DFT results

CsInSn₂Se₆ (P1) by HSEsol → atomic volume 32 Å^3/atom
karelianite (vanadium sesquioxide) by DFT (r2SCAN) → atomic volume 10 Å^3/atom [measured: volume 9.86 Å³/atom (diffraction)]
Na2ScSbS4 (P2/m) by DFT (r2SCAN) → density 3.28 g/cm3, energy above the convex hull of competing phases 34 meV/atom
BaB₂O₃F₂ (P31m) by DFT (PBE) → net spin moment 0.0 μ_B/atom